Simulation summary

1. ordered MgS0.125Se0.875 in P3m1: SCAN0 theoretical minimum direct band gap 4.736 eV
2. Mn3Co in P63/mmc, at 2 GPa: MS2 DOS within ~0.2 eV of E_F 1.118 states/eV per atom
3. In4NP2As in C2: HSE06 (remark: doubtful: it includes the strain energy of another functional's geometry) configurational energy relative to the ordered Pmm2 structure containing 29% unlike pairs -28.66 meV atom⁻¹
4. AgH2OCl in Pmma: WC formation energy per atom -0.74 eV atom⁻¹
5. C4OS5 in Pc, at 4 GPa: HSE12s theoretical minimum direct band gap 2.096 eV, hole effective mass (harmonic mean over directions) 1.243 m0
6. RuFeCoGa in P-42m: HSE03 DOS within ~0.4 eV of E_F 0.364 states/eV per atom, spin polarization near the Fermi level -19.73 %, largest single-site spin moment (m_max) 3.318 μ_B
7. Ba3SrMg2Si4O14 in Cm: r²SCAN theoretical minimum direct band gap 5.341 eV
8. ScGaGe in Cmcm: HSE06 DOS within ~0.2 eV of E_F 0.303 states/eV per atom
9. Cu2ZnGeS2Se2 in Fmm2: MS2 theoretical minimum direct band gap 0.307 eV; vs experimental value: Cu2ZnGeS2Se2 (alloy, I-4): band gap 1.69 eV (film, external quantum efficiency edge)
10. sodium thiophosphate in Pmn21, on the lattice of Na3PSe4: MS0 (remark: doubtful) hole effective mass (harmonic mean over directions) 3.206 m0
11. C10H4N4S4 in P21/c: HSE06+D3 cell length a 5.851 Å, unit cell dimension b 5.843 Å, c 17.64 Å, density ρ 1.730 g cm⁻³, mean nearest-neighbor separation 1.302 Å, β (conventional cell) 101.1 degrees; vs experimental value: a = 5.814, b = 5.81, c = 17.366 Å (single crystal, 291 K, single-crystal X-ray diffraction, on the paper's own axes)
12. HfWN2 in P-6, +0.8% biaxial strain in the (10-10) plane: MS1 DOS within ~0.4 eV of E_F 0.167 states/eV per atom
13. scandium thiophosphate in P-1, -1.5% biaxial strain in the (001) plane: MN15 theoretical minimum direct band gap 4.607 eV
14. BaFePtO6 in P-31c, spins alternating (0001) planes: r²SCAN largest single-site spin moment (m_max) 2.368 μ_B
15. W3MoS7Te in P3m1: GFN1-xTB (tight binding) (remark: doubtful: it relaxed to a cell whose proportions differ from the given one's by over 8%) frequency of the lowest Γ-point optical mode (negative values denote imaginary frequencies) 15.13 1/cm
16. Mg2BeCd3S6 in P3m1: PET-OMat-S (machine-learned potential) elastic modulus C44 16.50 GPa, ν_VRH 0.372, polycrystalline P-wave velocity 4.692 km/s, transverse acoustic velocity v_T in polycrystalline form 2.116 km/s, Debye temperature (elastic) 249.1 K
17. HfZrSnS3Se3 in Cm: PET-OMAD-S+D3(BJ) (machine-learned potential) bulk modulus B_0 45 GPa
18. ScWNi in Imma: PBEsol atomic volume 15.7 A^3/atom
19. Hf2Ni4ZnGa in P-31m: PET-OMat-S (machine-learned potential) transverse acoustic velocity v_T in polycrystalline form 2.406 km/s, Debye temperature (elastic) 330.4 K
20. violet tungsten oxide in P2/m: BLYP DOS within ~0.4 eV of E_F 0.187 states/eV per atom
21. Ti3AuIn2 in P4/mmm, -3% biaxial strain in the (001) plane: LDA DOS within ~0.2 eV of E_F 1.027 states/eV per atom
22. B2 W0.5Mo0.5 in Pm-3m, +2% biaxial strain in the (001) plane, other dimensions held: EAM (force field) elastic strain energy 27.19 meV atom⁻¹, average in-plane stress (tensile positive) 13.33 GPa
23. CuAl2GeO6 in P-3m1: PBEsol+SOC DOS within ~0.2 eV of E_F 0.318 states/eV per atom, largest single-site spin moment (m_max) 0.686 μ_B, largest single-atom μ_orb (magnitude) 0.079 μ_B
24. FeNiAl2 in P4/mmm: PBEsol atomic volume 11.5 A^3/atom
25. NaLi2LaBi2 in P-3m1: PBEsol bulk modulus B_0 38 GPa
26. P13C2 in R-3m: SCAN+rVV10 formation energy per atom 0.81 eV atom⁻¹
27. chalcopyrite CuAlSe2 in I-42d, +3% biaxial strain in the (100) plane: LDA atomic volume 21.6 A^3/atom; vs experimental value: unstrained CuAlSe2 (I-42d): volume 21.54 Å³/atom (diffraction)
28. RuNi3Al4 in P4/mmm: MACE-MPA-0 (machine-learned potential) bulk modulus B_0 178 GPa
29. BaAgZn2 in R-3m: r²SCAN+SOC atomic volume 25.6 A^3/atom
30. SrTiV2O8 in P-3m1, +3.6% biaxial strain in the (11-20) plane: HSE06 theoretical band-gap energy 3.69 eV
31. NbW3Mo in Fmm2, +1% uniaxial strain along [010]: r²SCAN DOS within ~0.2 eV of E_F 0.416 states/eV per atom, uniaxial stress (+ tensile, − compressive) 2.985 GPa
32. MgZrPdAg in F-43m, on the lattice of MgZrPdZn: PBEsol bulk modulus B_0 145 GPa